Computed values

2H-SiC, wurtzite starting geometry by WC → ΔH_f -0.26 eV atom⁻¹; vs experiment: SiC (β, cubic, F-43m): formation enthalpy -65 kJ/mol (298 K)
Co-Pt compound Co3Pt5 [No. 25] by r2SCAN meta-GGA → calculated band gap 0.00 eV
Mg7CuO8 (magnesium copper oxide) [No. 123] by r2SCAN meta-GGA → v_t (polycrystal) 5.482 km s⁻¹, θ_D from the mean sound velocity 858.4 K
Mg2YSbO6 [No. 146] by SevenNet-l3i5 (machine-learned potential) → VRH shear modulus G 71.84 GPa, Young's modulus (Voigt–Reuss–Hill average) 183.4 GPa, single-crystal elastic constant C11 245.7 GPa, single-crystal elastic constant C12 106.0 GPa, single-crystal elastic constant C13 81.57 GPa, single-crystal elastic constant C33 211.1 GPa
MgHg3Se4 [C2/m] by HSE06 hybrid DFT → average of the 6 shortest interatomic distances from the Hg site 3.000 Å
LiLa2FeO6 [R-3], -3% biaxial strain in the (11-20) plane by MVS (remark: not the ground state) → calculated band gap 1.06 eV
InPd2SnBi [C2/m] by HSE06 hybrid DFT → calculated band gap 0.00 eV
Fe-Co-Ni compound Fe2Co5Ni5 [No. 12] by PET-OMat-S (machine-learned potential) → mean atomic volume 11.0 Å3/atom
CaLaScCu6 [P6/mmm] by GGA-PBEsol → ΔH_f -0.08 eV atom⁻¹
Ta-Mn-Ni compound Ta2MnNi [No. 123] by PET-OMat-S (machine-learned potential) → VRH shear modulus G 56.22 GPa, Young's modulus (Voigt–Reuss–Hill average) 155.3 GPa, single-crystal elastic constant C11 307.3 GPa, single-crystal elastic constant C12 162.4 GPa, single-crystal elastic constant C13 190.7 GPa, single-crystal elastic constant C33 262.4 GPa
Ti-Mo-Ni compound Ti2MoNi [No. 225] by GGA-PBEsol → ΔH_f -0.30 eV atom⁻¹
TaW4MoN6 (tantalum tungsten molybdenum nitride) [No. 187], +1.5% (11-20) biaxial strain by r2SCAN meta-GGA → out-of-plane strain normal to (11-20) -0.963 %
L12 VRh3, -1.6% (001) biaxial strain by GGA-PBEsol → mean atomic volume 13.0 Å3/atom; vs experiment: unstrained VRh3 (Pm-3m): volume 13.55 Å³/atom (diffraction)
NbV2Ge2Si4 [No. 42] by PET-OMAD-S (machine-learned potential) → mean atomic volume 13.8 Å3/atom
PbAs2O2F8 [No. 2] by HSE06+BSE → ground-state direct-exciton binding energy 2.458 eV, excitation energy of the lowest-lying bright excitonic state 2.534 eV
Hf-Ni-Ga compound Hf4NiGa [No. 124] by SevenNet-0 (machine-learned potential) → ΔH_f -0.39 eV atom⁻¹
AuCuBi2O2S2 [P-4m2], on the lattice of AgCuBi2O2S2 by r²SCAN+D3(BJ) → hole effective mass (harmonic mean over directions) 0.486 m0, median optical transition energy 4.308 eV
TaCrW2C3 [R3m], at 3 GPa by PET-MAD-S 1.6 (machine-learned potential) → mean atomic volume 10.8 Å3/atom
MgPt2Ni [P4/mmm], no spin by mBEEF → calculated band gap 0.00 eV
ZrNbN [P4/nmm] by vdW-DF-cx → density of states N(E) averaged over approximately E_F ± 0.2 eV 0.471 states/eV per atom
Fe-Ir compound Fe5Ir [No. 38] by HSE06 hybrid DFT (remark: doubtful: it includes the strain energy of another functional's geometry) → ΔH_f 0.39 eV atom⁻¹
Rb2Li2ZrTe4 [C222] by CAM-B3LYP → calculated smallest valence-to-conduction band gap at the same k-point 5.013 eV
Mo-Rh compound Mo7Rh6 [No. 166] by MACE-MPA-0 (machine-learned potential) → ΔH_f 0.05 eV atom⁻¹
KScS2 [P63/mmc] by MACE-MPA-0 (machine-learned potential) → incompressibility 48 GPa
SrSn2Te3 [Immm] by GGA-PBEsol → v_t (polycrystal) 1.939 km s⁻¹, θ_D from the mean sound velocity 200.2 K
CdSiAs2 [No. 31] by GGA-PBEsol → mass density 5.002 g/cc, mean nearest-neighbour distance 2.390 Å; vs experiment: CdSiAs2 (chalcopyrite, I-42d): density 5.12 g/cm³ (X-ray density, X-ray diffraction)
Ta-Ru-Co compound Ta2RuCo [No. 123] by GGA-PBEsol → calculated band gap 0.00 eV
MnSe (manganese selenide) [No. 194] by WC → net spin moment 0.00 μ_B/atom
MnBPb [No. 11] by PET-OMat-S (machine-learned potential) → mean atomic volume 16.8 Å3/atom
Ti5Pt3Ni2Ge5 [C2] by HSE06 hybrid DFT → mean atomic volume 16.3 Å3/atom
TaMoRh2 [P4/mmm], at 7.5 GPa by GGA-PBEsol → mean atomic volume 14.4 Å3/atom
MnCoGe [I4mm] by WC → net spin moment 0.99 μ_B/atom; vs experiment: MnCoGe (Pnma): saturation moment per atom 1.387 μB (polycrystal, 5 K, SQUID magnetometry)